Simulation summary

Formula; Space group; Case; Theory; Remark; Highest phonon wavenumber at q = 0 (without LO–TO splitting) [cm-1]; expt.
intermetallic TiCoAuGa; I-4m2; at 4 GPa; r2SCAN; without LO-TO splitting; 257; -
SiGe; P63mc; -; PBEsol; without LO-TO splitting; 408; Si0.5Ge0.5 (diamond-type random alloy, Fd-3m): highest zone-centre phonon = 490 cm⁻¹ (film, 300 K, Raman scattering)
intermetallic EuMn2Bi2; P-3m1; -; HSE06; "not the ground state; without LO-TO splitting"; 161; -
K3ZnF6; P-1; -3% biaxial strain in the (001) plane; PBEsol; without LO-TO splitting; 450; -
cobalt monoboride (CoB); Pnma; +1.6% biaxial strain in the (001) plane; HSE06; without LO-TO splitting; 692; -
ordered K2S0.5Se0.5; C2/m; -; rVV10; without LO-TO splitting; 198; -
Ge1 Pb1 Te4; I422; +0.5% biaxial strain in the (001) plane; LDA; without LO-TO splitting; 162; -
MgTlO6I; P312; -; MACE-MPA-0 (machine-learned potential); without LO-TO splitting; 630; -
ZrNbSi2As2; P4mm; -; HSE06; without LO-TO splitting; 382; -
barium iron zinc fluoride BaFeZnF6; P312; -; PBEsol; without LO-TO splitting; 419; -
intermetallic LaCu2Ga3; P6/mmm; -; r2SCAN; without LO-TO splitting; 242; -
tetragonal lead(II) oxide; -; -1.5% biaxial strain in the (110) plane; rVV10; without LO-TO splitting; 407; -
AuIn2Ag2Sb; R-3m; -; PET-OMAD-S (machine-learned potential); without LO-TO splitting; 144; -
copper zinc aluminum selenide CuZnAlSe3; Cm; -; PET-OMat-S+D3(BJ) (machine-learned potential); without LO-TO splitting; 384; -
Br5 Cs2 Mo1 O1; I4mm; +1.5% biaxial strain in the (001) plane; PBEsol; without LO-TO splitting; 961; -
intermetallic Ta4Nb3W; P4/mmm; -; PBEsol; without LO-TO splitting; 211; -